- tetragonal CaAl2ZrO6 (calcium aluminum zirconium oxide) [I-42m, no. 121], 5 GPa: GLLB-SC computed VBM–CBM gap 5.42 eV
- hexagonal Al1 O4 Rb1 Si1 [P63, no. 173], under uniaxial strain of +3% in the [11-20] direction, other dimensions fixed: HSE06@PBE computed VBM–CBM gap 6.06 eV
- trigonal As2 In3 P1 [P3m1, no. 156]: HSE06 computed VBM–CBM gap 0.49 eV [experimental value: As2 In3 P1 (alloy, F-43m): band gap 0.7 eV (0 K, transmission edge and photoluminescence)]
- tin(IV) sulfide, isolated sheet, biaxial in-plane strain ε = +4.5%: HSE06@PBE computed VBM–CBM gap 2.48 eV
- ScTaO4 [I-4m2]: PBE computed VBM–CBM gap 2.79 eV
- As1 Ga2 Sb1 Se3 Te3, isolated sheet: r2SCAN computed VBM–CBM gap 0.35 eV
- rhombohedral strontium subnitride [R-3m, no. 166], at the lattice parameters of Ca2N: rSCAN computed VBM–CBM gap 0.00 eV
- hexagonal SrSnSe3 (strontium tin selenide) [P63mc, no. 186]: HSE06 (remark: doubtful: the step to a band edge, which was taken from another method's bands, may not hold here) computed VBM–CBM gap 0.00 eV
- RuCu4Al10 [R-3m], +2.4% biaxial strain in the (0001) plane: AM05 computed VBM–CBM gap 0.00 eV
- W2MoO6 [P3m1]: GW (G₀W₀@PBEsol) computed VBM–CBM gap 1.14 eV
- trigonal ordered Hg0.5Zn0.5S [P3m1, no. 156]: PBE0 computed VBM–CBM gap 1.54 eV
- rhombohedral As1 Li1 Se2 [R-3m, no. 166]: HSE03 computed VBM–CBM gap 1.24 eV [experimental value: As1 Li1 Se2 (Cc): band gap 1.11 eV (powder)]
- rhombohedral ordered In0.5Al0.5N [R3m, no. 160], 1.5 GPa: PBE0@PBE computed VBM–CBM gap 2.55 eV [experimental value: In0.5Al0.5N (alloy, wurtzite, P63mc): optical gap 2.56 eV (film, sputtered on sapphire, degenerate n-type 10^20-10^21 cm-3, Burstein-Moss shifted)]
- gold, 12 GPa: PBEsol computed VBM–CBM gap 0.00 eV [experimental value: Au (Fm-3m) at ambient pressure: band gap 0 eV (a metal, no gap)]
- rock-salt vanadium monocarbide [Fm-3m, no. 225], under biaxial strain of +2% in the (001) plane: SCAN computed VBM–CBM gap 0.00 eV [experimental value: unstrained VC (NaCl type, Fm-3m): band gap 0 eV (a metal, no gap)]
- tetragonal ordered Hf0.5Zr0.5O2 [P-4m2, no. 115]: HSE06 computed VBM–CBM gap 5.95 eV
- cubic ordered Zr0.5Ti0.5O2 [F-43m, no. 216]: PBE computed VBM–CBM gap 3.88 eV [experimental value: Zr0.5Ti0.5O2 (alloy, Pbcn): band gap 3.65 eV (diffuse reflectance at room temperature)]
- HfTiO4 [P4/mmm], on the lattice of HfZrO4: PBEsol computed VBM–CBM gap 1.22 eV [experimental value: HfTiO4 (orthorhombic, Pbcn): optical gap 3.42 eV (film, as deposited, indirect allowed transition, XPS Hf:Ti 0.48:0.52, optical absorption)]
- tetragonal ordered Sn0.25Si0.75 [P-4m2, no. 115], (110)-plane biaxial strain: +2%, cell clamped out of plane: HSE06 computed VBM–CBM gap 0.75 eV
- rhombohedral Bi2RuFeO6 (bismuth ruthenium iron oxide) [R3, no. 146]: RPBE computed VBM–CBM gap 0.00 eV
- monoclinic Ge1 N4 Si2 [Pm, no. 6], +1% strain applied along the [010] axis: GFN1-xTB (tight binding) computed VBM–CBM gap 3.96 eV
- Pt4SeS7, sheet, +1% biaxial strain in its plane: GLLB-SC computed VBM–CBM gap 2.54 eV
- trigonal magnesium antimonide, under biaxial strain of +0.5% in the (11-20) plane: LDA (remark: doubtful: the gap is so narrow that the bands may be crossed or inverted) computed VBM–CBM gap 0.08 eV [experimental value: unstrained Mg3Sb2 (hexagonal, P-3m1): band gap 0.82 eV]
- tetragonal RbPb2I5 (rubidium lead iodide) [I4/mcm, no. 140], under biaxial strain of +2.25% in the (110) plane: r²SCAN+D3(BJ) computed VBM–CBM gap 2.28 eV